Computed values

crystal & symmetry & system & theory & remark & result & expt. \\
\hline
HgZnCd₄Se₆ & P1, no. 1 & - & GAM & doubtful: the gap is so narrow that the bands may be inverted & CBM effective mass 0.03 m_e & - \\
palmierite-type V₂Sr₃O₈ & - & - & revPBE0 & - & calculated energy band gap 6.18 eV & band gap = 3.45 eV (powder, 295 K, UV-visible diffuse reflectance) \\
Hf5Ni & P4/mmm & - & r²SCAN & - & formation enthalpy -0.10 eV/atom & - \\
Ni₆SiSb & P4/mmm, no. 123 & - & PBEsol & - & lowest optical phonon frequency at Γ (imaginary shown as negative) 120.9 1/cm; 300 K lattice-scattering resistivity in the basal plane 18.98 micro-ohm cm; phonon-limited resistivity along the c axis at 300 K 28.53 micro-ohm cm; λe-ph 0.170; mean free path of electrons at 300 K 8.712 nm & - \\
RuY & P6₃/mmc, no. 194 & - & HSE06 & - & bulk modulus B0 106 GPa & - \\
In₂CaO₄ & Fd3̄m, no. 227 & - & r²SCAN & - & calculated energy band gap 2.64 eV & In2CaO4 (orthorhombic, Pnma): band gap = 3.88 eV (powder, diffuse reflectance) \\
Al₄PAs₃ & Amm2, no. 38 & - & PET-OMAD-S (machine-learned potential) & - & formation enthalpy -0.46 eV/atom & - \\
InScN₂ & P4̄m2, no. 115 & under uniaxial strain of -0.75% in the [001] direction & PBEsol & - & cell volume per atom 14.7 Å^3/atom & - \\
K₂Cs₂OI₂ & I4/mmm, no. 139 & - & SevenNet-l3i5 (machine-learned potential) & - & lowest optical phonon frequency at Γ (imaginary shown as negative) 27.67 1/cm & - \\
TiSnSe₂Te₂ & P3m1, no. 156 & - & r2SCAN+SOC & - & calculated energy band gap 0.00 eV & - \\
CuYOTe & P4/nmm, no. 129 & - & PBEsol & - & formation enthalpy -1.87 eV/atom & - \\
Al2PAs & P-4m2 & at 8 GPa & PBEsol & - & calculated energy band gap 0.92 eV & - \\
In₄Br₃Cl & Cm, no. 8 & - & SevenNet-l3i5 (machine-learned potential) & - & cell volume per atom 33.9 Å^3/atom & - \\
InCaO₆I & P312, no. 149 & - & GAM & without LO-TO splitting & top zone-centre optical mode 679 1/cm & - \\
CuRhScSi₂ & F222, no. 22 & - & PBEsol+DMFT & - & largest screened d-shell local moment in the paramagnetic phase 0.071 μB; largest instantaneous d-shell moment m_inst 1.124 μB; quasiparticle mass enhancement factor m*/mb 1.034 & - \\
GeSe & P3m1 & - & rVV10 & doubtful: it relaxed to a cell whose proportions differ from the given one's by over 8% & calculated energy band gap 0.06 eV & GeSe (Pnma): band gap = 1.0 eV (single crystal, optical absorption) \\